When PbZnSeTe [P3m1, No. 156] is calculated with PBE, the volume per atom is 34.8 Å³ per atom. We ran Tersoff (force field) on Ge13Si [R3m, No. 160] and found that its volume per atom is 22.4 Å³ per atom. We ran PET-MAD-S 1.6 (machine-learned potential) on NbCrGe [P-62m, No. 189] (+3% [0001] uniaxial strain) and found that its volume per atom is 14.8 Å³ per atom. We ran PET-MAD-S 1.6 (machine-learned potential) on zinc-blende AlAs [F-43m] and found that its volume per atom is 22.9 Å³ per atom. Measurements on it find a volume of 22.67 Å³/atom (diffraction).